Calculated properties

When a film, in (010) orientation, of AlIrLa (~8 Å thick, indexed on the ordered crystal's axes, outermost Al replaced by Sb) is calculated with vdW-DF-cx, the N(E) within ~0.2 eV of EF is 0.550 states/eV per atom.
When In substituting for Zn in AgZnGa [I4mm] (1 in 9) is calculated with r²SCAN+SOC, the N(E) within ~0.4 eV of EF is 0.241 states/eV per atom.
When tetragonal Cu₃Ag₂ [P4/nmm] is calculated with vdW-DF-cx (remark: doubtful: it includes the strain energy of another functional's geometry), the formation energy from the elements is 0.05 eV atom⁻¹.
We ran HSE06 hybrid DFT on V substituting for Si (site 1 of 2) in B3Si [Imma] (1 in 8) and found that its unit-cell parameter a is 8.348 Å, its unit-cell parameter b is 12.63 Å, its length of lattice vector c is 6.203 Å, its average distance from the impurity site to the 2 nearest atoms is 2.058 Å and its volumetric strain based on volume per atom is 0.998 %.
When a neutral Cs-site vacancy (V_Cs) in vacancy-ordered double perovskite Cs₂TeBr₆ (supercell size: 36 atoms) is calculated with BEEF-vdW, the total spin magnetic moment of the cell is 0.998 μB.
We ran PET-OMAD-S+D3(BJ) (machine-learned potential) on orthorhombic Ga₂CuAsTe₂ [F222] and found that its K0 is 63 GPa.
We ran r2SCAN meta-GGA on the orthorhombic Al₅Ru₆Mo (001) surface [Immm] (6.3-Å-thick slab) and found that its E_surf is 2.43 J m-2.
When a neutral O vacancy in CdGa2O4 [P-42m] (28-atom cell, from the pure elements) is calculated with MS-B86bl (remark: doubtful: it includes the strain energy of another functional's geometry), the ΔEf is 3.47 eV.
When Ti incorporated on the Sc sublattice (Ti_Sc) in tetragonal ScSrSb [I4/mmm] (1 in every 10 substituted) is calculated with GAM (remark: doubtful: it includes the strain energy of another functional's geometry), the energy of substitution is 0.77 eV.
When a 2D sheet of trigonal AlGaSeS [P3m1] (N = 4 layers) is calculated with PBEsol+D3, the average electron effective mass is 0.50 m_0.
When the (110) surface of Zr3Fe [P4/mmm] (4.5 Å film) is calculated with r2SCAN meta-GGA (remark: doubtful), the total magnetic moment per atom is 0.05 Bohr magnetons per atom.
We ran TASK on rhombohedral ThNF [R-3m] and found that its calculated smallest direct gap is 3.174 eV. In experiments on it, the band gap is 3.0 eV (approximate experimental value).